Computed values

Compound & Space group & Case & Method & Remark & Result & measured \\
\hline
fcc Ir & Fm-3m & (311) surface, 3.5 Å film & HSE03 & - & calculated band-gap energy 0.0 eV & bulk Ir (Fm-3m): band gap 0 eV (a metal, no gap) \\
Sc$_{4}$BiSe$_{2}$ & #11 & neutral scandium vacancy (V$_{Sc}$) (8-fold site), 28-atom cell, chemical potentials of the pure elements & PET-OMat-S (machine-learned potential) & - & energy of formation 1.1 eV & - \\
ordered CoIn$_{0.2}$Al$_{0.8}$ & #123 & - & GGA-PBEsol & without LO-TO splitting & highest-frequency Γ mode without LO–TO splitting 416 1/cm & - \\
1T-palladium diselenide & - & sheet, 1L & DFT-LDA & - & ionisation energy 5.6 eV & - \\
Mg3SSe2 & Immm & (001) surface, 11.4 Å film & PET-OMAD-S (machine-learned potential) & - & E$_{surf}$ 0.7 J/m^2 & - \\
Sr$_{2}$Pd$_{2}$Si$_{3}$Ge$_{3}$ & #5 & - & TPSS & - & average DOS within approximately ±0.4 eV of the Fermi level 0.342 states/eV per atom & - \\
PdZnIn4 & P4/mmm & (101) surface, 14.8 Å film & r²SCAN & - & calculated band-gap energy 0.0 eV & - \\
Ca$_{3}$Mg$_{7}$Ag$_{4}$ & #12 & substitutional indium impurity at the magnesium site (In$_{Mg}$) (site 2 of 4), 1 out of 21 & HSE & - & energy of substitution -0.4 eV & - \\
BeSnPAs & Cc & - & HSE & - & calculated widest DOS gap near the Fermi level E$_{F}$ 1.395 eV; calculated HOMO-LUMO gap 1.395 eV & - \\
Hf3AuGa3 & C2/m & - & r²SCAN & - & average DOS within approximately ±0.4 eV of the Fermi level 0.494 states/eV per atom & - \\
Ca$_{2}$Pd$_{3}$Sb & #194 & (10-10) surface plane, 9.7 Å thick layer & r²SCAN & - & E$_{surf}$ 1.0 J/m^2 & - \\
SrLaTeSe & #160 & (11-20) surface plane, 8.8 Å thick layer & GGA-PBEsol & - & average DOS within approximately ±0.2 eV of the Fermi level 0.545 states/eV per atom & - \\
MnAuCu$_{6}$ & #187 & - & r²SCAN+rVV10 & not the ground state & average DOS within approximately ±0.4 eV of the Fermi level 0.352 states/eV per atom; spin polarization ratio near the Fermi energy -10.32 %; largest single-site spin moment (m$_{max}$) 4.128 Bohr magnetons & - \\
Hf2ZrFe9 & R-3m & - & GGA-PBEsol & - & average DOS within approximately ±0.4 eV of the Fermi level 1.077 states/eV per atom; spin polarization ratio near the Fermi energy -9.82 %; largest single-site spin moment (m$_{max}$) 1.764 Bohr magnetons & - \\
ordered Si$_{0.5}$Sn$_{0.5}$ & #69 & neutral silicon vacancy (V$_{Si}$), cell size N$_{atoms}$ = 32 & r²SCAN+D3(BJ)+SOC & - & average DOS within approximately ±0.4 eV of the Fermi level 0.182 states/eV per atom & - \\
YSc$_{4}$N$_{5}$ & #87 & (100) surface plane, 10.8 Å thick layer & GGA-PBEsol & - & calculated E$_{g}$ (direct) 0.509 eV & - \\
HfTi3Mn2 & P4/mmm & - & DFT-LDA & - & average DOS within approximately ±0.4 eV of the Fermi level 1.267 states/eV per atom & - \\
Sr$_{5}$CaZn$_{6}$ & #65 & (100) surface plane, 8.0 Å thick layer & GGA-PBEsol & - & E$_{surf}$ 0.7 J/m^2 & - \\
CaNiSi$_{2}$ & #194 & (11-20) surface plane, 7.7 Å thick layer & DFT-LDA & - & average DOS within approximately ±0.2 eV of the Fermi level 0.427 states/eV per atom & - \\
TaIr & I41/amd & (110) surface, 9.6 Å film & r²SCAN & - & average DOS within approximately ±0.2 eV of the Fermi level 0.672 states/eV per atom & - \\
ordered Sn$_{0.5}$Ge$_{0.5}$Se & - & neutral tin vacancy (V$_{Sn}$) (site 2 of 2) in a sheet, cell size N$_{atoms}$ = 32 & r²SCAN & - & calculated widest DOS gap near the Fermi level E$_{F}$ 0.988 eV; calculated HOMO-LUMO gap 0.000 eV & - \\
ditungsten carbide & - & (11-20) film, around 10 angstroms thick, outermost tungsten swapped out for molybdenum & optB88-vdW & - & work function φ 3.2 eV & - \\
V5Ru6Si & Cmmm & (010) surface, 6.3 Å film & N12 & - & work function φ 4.5 eV & - \\
Sr$_{3}$Zn$_{3}$Ga & #2 & substitutional copper impurity at the zinc site (Cu$_{Zn}$) (next to 2 Zn), 1 out of 12 & r²SCAN+SOC & - & average DOS within approximately ±0.4 eV of the Fermi level 0.623 states/eV per atom & - \\
Cs2CaH4 & I4/mmm & - & GGA-PBEsol & - & average electron effective mass 0.61 m₀ & - \\
LiCrCoIO$_{6}$ & #146 & - & vdW-DF-cx & - & largest single-site spin moment (m$_{max}$) 2.466 Bohr magnetons & - \\
scandium aluminate perovskite & #62 & substitutional tin impurity at the scandium site (Sn$_{Sc}$), 1 out of 8 & BEEF-vdW & doubtful: it includes the strain energy of another functional's geometry & energy of substitution 6.8 eV & - \\
Ni$_{10}$Al$_{2}$Se$_{3}$S & #38 & - & DFT-LDA & doubtful: it includes the strain energy of another functional's geometry & enthalpy of formation -0.4 eV/atom & - \\
Cs$_{2}$PdH$_{4}$ & #136 & neutral hydrogen vacancy (V$_{H}$) (site 2 of 2), 28-atom cell, chemical potentials of the pure elements & LAK & doubtful: it includes the strain energy of another functional's geometry & energy of formation 1.0 eV & - \\
C15 NbCo2 & Fd-3m & Bi substituting for Nb, 1 in 8 & GGA-PBEsol & - & energy of substitution 1.6 eV & - \\
MgCd$_{4}$S$_{3}$Te$_{2}$ & #119 & (100) surface plane, 6.5 Å thick layer & AM05 & - & calculated band-gap energy 1.4 eV & - \\
chromium selenide bromide & - & substitutional sulfur impurity at the selenium site (S$_{Se}$) in a sheet, 1 out of 12 & r²SCAN & - & calculated widest DOS gap near the Fermi level E$_{F}$ 0.719 eV; calculated HOMO-LUMO gap 0.719 eV & - \\